Simulation summary

1. Mo₃WS₅Se₃ [P3m1, No. 156]: optB88-vdW cell volume per atom 19.6 Å3/atom
2. sodium chloride: vdW-DF-C09 cell volume per atom 22.1 Å3/atom [measured: volume 21.99 Å³/atom (293 K, diffraction)]
3. YSc₂N₃ [I4/mmm, No. 139], under biaxial strain of +2.4% in the (001) plane: LAK cell volume per atom 13.4 Å3/atom
4. GeSi₂N₄ [P2₁/m, No. 11], +0.8% axial strain in the [001] direction: PET-OMAD-S (machine-learned potential) cell volume per atom 11.1 Å3/atom
5. CsVBr₃ [P6₃/mmc, No. 194], FM state: DFT-PBEsol cell volume per atom 30.6 Å3/atom [measured: CsVBr3 (P63/mmc): volume 31.36 Å³/atom (diffraction)]
6. AgBiAsI [Pmc2₁, No. 26]: DFT-PBEsol cell volume per atom 29.2 Å3/atom
7. PtS2 [P-3m1]: DFT (LDA) cell volume per atom 16.4 Å3/atom [measured: volume 18.26 Å³/atom (diffraction)]
8. HfZr₂NbN₄ [Cmmm, No. 65]: PET-MAD-S 1.6 (machine-learned potential) cell volume per atom 11.7 Å3/atom
9. InGa4As2Sb3 [R3m], +1% biaxial strain in the (0001) plane: DFT-PBEsol cell volume per atom 27.7 Å3/atom
10. yttrium scandate [R-3c, No. 167]: MACE-MPA-0 (machine-learned potential) cell volume per atom 12.8 Å3/atom
11. InAlPAs [Pmm2, No. 25]: PET-MAD-S 1.6+D3(BJ) (machine-learned potential) cell volume per atom 23.9 Å3/atom
12. Si₂CGe [P3m1, No. 156], under biaxial strain of +1% in the (0001) plane: PET-OMat-S (machine-learned potential) cell volume per atom 15.6 Å3/atom
13. ordered W₀.₅Mo₀.₅C [P6₃/mmc, No. 194], under biaxial strain of -0.75% in the (0001) plane: PET-OMat-S (machine-learned potential) cell volume per atom 10.4 Å3/atom
14. Cu₂FCl [P4/mmm, No. 123]: DFT-PBEsol cell volume per atom 13.3 Å3/atom
15. CaAl2ZrO6 [I-42m], at 5 GPa: rigid-ion Morse (force field) cell volume per atom 9.7 Å3/atom
16. TiNiAl2 [I4/mmm], +1.5% uniaxial strain along [001]: DFT-r2SCAN (remark: doubtful) cell volume per atom 13.9 Å3/atom
17. MnPtNiGe [F-43m, No. 216]: MACE-MPA-0 (machine-learned potential) cell volume per atom 14.0 Å3/atom
18. In₈WSSe₆ [P3m1, No. 156], at 0.5 GPa: rVV10 cell volume per atom 29.0 Å3/atom
19. face-centered cubic molybdenum: SevenNet-0 (machine-learned potential) cell volume per atom 16.2 Å3/atom [measured: Mo (Im-3m): volume 15.57 Å³/atom (diffraction)]
20. BaPbHf₂O₆ [P4/mmm, No. 123], under biaxial strain of -1.6% in the (001) plane: DFT-PBEsol cell volume per atom 13.8 Å3/atom
21. ordered Si₀.₅Ge₀.₅ [I-4m2, No. 119]: SevenNet-l3i5 (machine-learned potential) cell volume per atom 17.3 Å3/atom
22. ordered AlSb₀.₅As₀.₅ [P-4m2, No. 115]: DFT-PBEsol cell volume per atom 26.0 Å3/atom
23. RuIrCo [P3m1], -2.25% biaxial strain in the (0001) plane: SevenNet-l3i5 (machine-learned potential) cell volume per atom 12.9 Å3/atom
24. Cr₂WMoN₄ [P3m1, No. 156], under biaxial strain of -2.4% in the (0001) plane: PET-OMat-S (machine-learned potential) cell volume per atom 8.9 Å3/atom
25. tin carbide [P3m1, No. 156]: PET-OMat-S (machine-learned potential) cell volume per atom 16.9 Å3/atom
26. Mo₂SSe₂Te [Pm, No. 6], -2% axial strain in the [010] direction: r²SCAN+D3(BJ) cell volume per atom 20.7 Å3/atom
27. gamma-magnesium orthosilicate: DFT-PBE cell volume per atom 9.6 Å3/atom [measured: volume 9.36 Å³/atom (diffraction)]
28. W₃ZrS₄Se₄ [P-6m2, No. 187], under biaxial strain of +1.2% in the (0001) plane: PBE+D3(BJ) cell volume per atom 19.8 Å3/atom
29. PbSnSeTe [P3m1, No. 156]: DFT (LDA) cell volume per atom 37.1 Å3/atom
30. InSbCl₃I₃ [P3, No. 143]: MACE-MPA-0+D3(BJ) (machine-learned potential) cell volume per atom 37.0 Å3/atom
31. ScAlGa₆O₁₂ [P1, No. 1], under biaxial strain of +1.5% in the (001) plane: PET-MAD-S 1.6 (machine-learned potential) cell volume per atom 10.9 Å3/atom
32. ordered GaP₀.₄As₀.₆ [Imm2, No. 44]: WC cell volume per atom 22.1 Å3/atom